With DFT (PBE), we obtain for the (001) face of Ba2MnO3 (barium manganese oxide) (No. 15) (6.3 Å film) (remark: not the ground state) a largest local magnetic moment (spin contribution) of 3.539 Bohr magnetons.
Calculations on Fe2Co6PdPtNi6 (I-42m) with EAM (force field) yield a cell volume per atom of 11.5 Å³/atom.
With r2SCAN meta-GGA, we obtain for In3Ga5N8 (indium gallium nitride) (No. 156) a length of lattice vector a of 3.318 Å and a c-axis length of 21.77 Å.
Calculations on the (10-10) face of Mn3Pt intermetallic (No. 194) (8.9 Å film) with DFT-LDA (remark: doubtful) yield a N(E_F) of 0.858 states/eV per atom.
With DFT (PBE), we obtain for InGaAlAs3 (Imm2) a cell volume per atom of 25.5 Å³/atom.
With DFT (PBEsol), we obtain for willemite-II Si3N4 (I-43d) a cell volume per atom of 9.6 Å³/atom. As measured, Si3N4 (P63/m) has a volume of 10.40 Å³/atom (295 K, diffraction).
With DFT (PBEsol), we obtain for the (100) surface of NdRh2Si2 (I4/mmm) (6.1 Å film) a γ_surf of 2.04 J/m^2.
Calculations on a neutral missing F atom (v_F) in thallium hexafluorosilicate (No. 225) (36-atom cell) with DFT (PBEsol) yield a calculated maximum bandgap in the neighbourhood of the Fermi energy of 3.606 eV and a calculated occupied-unoccupied gap of 0.203 eV.
With DFT-LDA, we obtain for Ga3In9SSe9Te2 (No. 157) (remark: doubtful: it includes the strain energy of another functional's geometry) a ΔH_mix relative to In3GaSe3S (P3m1) and In3GaSe3Te (P3m1) of -4.596 meV atom⁻¹.
Calculations on NaAuPb intermetallic (No. 69) with PET-OMat-S (machine-learned potential) yield a cell volume per atom of 25.6 Å³/atom.
With DFT (PBE), we obtain for a BInP2(11-20) slab (No. 160) (7.4 Å film) a ⟨d_NN⟩ of 2.096 Å, a slab thickness between the outermost nuclei of 6.594 Å and a shortest nearest-neighbor distance of 1.925 Å.
With AM05, we obtain for As substituting for Se in Cd2SSe (P-4m2) (1 in 8) a calculated maximum bandgap in the neighbourhood of the Fermi energy of 0.607 eV and a calculated occupied-unoccupied gap of 0.000 eV.
With SevenNet-l3i5 (machine-learned potential), we obtain for C2N2Nb3V (No. 156) a Voigt–Reuss–Hill shear modulus of 104.3 GPa, a Hill-averaged Young's modulus of 277.6 GPa, an elastic modulus C11 of 395.4 GPa, an elastic modulus C12 of 198.4 GPa, an elastic modulus C13 of 174.4 GPa and an elastic modulus C33 of 596.9 GPa.
With DFT (PBE), we obtain for the (110) face of MgTiAgTl intermetallic (No. 216) (9.6 Å film) a ⟨d_NN⟩ of 2.848 Å, a slab thickness between the outermost nuclei of 8.220 Å and a shortest nearest-neighbor distance of 2.788 Å.
With HSE06@PBE, we obtain for the (010) face of Li3Ga2AlO6 (lithium gallium aluminum oxide) (No. 12) (13.0 Å film) a calculated energy gap of 4.43 eV.
Calculations on BaSr3Sn4O12 (barium strontium tin oxide) (No. 25) with AM05 yield a calculated energy gap of 1.47 eV.
With r2SCAN meta-GGA, we obtain for the (100) face of AgCu2Al3 intermetallic (No. 5) (9.1 Å film) (remark: doubtful: it includes the strain energy of another functional's geometry) a γ_surf of 0.58 J/m^2.
With PBE+D3(BJ), we obtain for BiSbSe2Te (R-3m) a harmonic average of the effective mass of holes over crystal directions of 0.136 m₀.
With MACE-MPA-0 (machine-learned potential), we obtain for the (110) face of Ti3Co2NiSi3 (titanium cobalt nickel silicide) (No. 38) (5.2 Å film) a γ_surf of 2.55 J/m^2.
With DFT (PBE), we obtain for GePd2Si (No. 4) a calculated energy gap of 0.00 eV.
With DFT (PBEsol), we obtain for GeSi3 (No. 156) a ΔH_mix from the P63/mmc end members Si and Ge of 9.726 meV atom⁻¹.
With DFT (PBEsol), we obtain for a Fe-on-Mg substitution (Fe_Mg) in magnesium oxide (No. 136) (1 in 16) (remark: doubtful: it includes the strain energy of another functional's geometry) an energy of substitution of 3.47 eV.
With DFT-LDA, we obtain for a sheet of Ga8Se7S (Cm) (1 layer) (remark: doubtful: it includes the strain energy of another functional's geometry) an enthalpy of formation of -0.55 eV/atom.
With non-SCC DFTB (tight binding), we obtain for the (100) surface of alpha-cristobalite SiO2 (P41212) (5.1 Å film) a γ_surf of 0.88 J/m^2. Experimentally, SiO2 (amorphous) has a mean surface energy of 0.26 J/m² (296 K, total surface energy, anhydrous, heat of solution).